At the rSCAN level, Pd (palladium) (space group Fm-3m, #225) shows a volume per atom of 14.9 A^3/atom. In the lab, it shows a volume of 14.71 Å³/atom (diffraction).
At the SCAN level, Ag1 Al1 Ta6 (space group Pm-3, #200) ((001) in-plane biaxial strain of +0.75%) shows a density of states within about 0.2 eV of the Fermi energy of 1.272 states/eV per atom.
According to PBEsol, a sheet of TaTe2 has a density of states within about 0.2 eV of the Fermi energy of 1.020 states/eV per atom.
At the SevenNet-l3i5 (machine-learned potential) level, LaNbO4 (space group Cmmm) shows a heat of formation of -2.86 eV/atom.
At the LAK level, NbMn2Al (space group Fm-3m) (remark: doubtful) shows a volume per atom of 16.0 A^3/atom.
At the PET-OMat-S (machine-learned potential) level, Ca2 Cr1 O6 Ti1 (space group P4/mmm, #123) (at 8 GPa) shows a volume per atom of 10.9 A^3/atom.
At the SevenNet-0 (machine-learned potential) level, As1 Ge2 Nb1 Te5 (space group P3m1, #156) (remark: doubtful: it includes the strain energy of another functional's geometry) shows a heat of formation of -0.15 eV/atom.
According to PBE, Ta10Ge3Si3 (space group Fmm2) (+2% uniaxial strain along [001]) has a lattice parameter a of 5.150 Å, a unit-cell parameter b of 14.15 Å, a lattice constant c of 14.57 Å, a density of 13.21 g/cm3, a ⟨d_NN⟩ of 2.642 Å and a minimum distance from Ta to its nearest neighbors of 2.569 Å.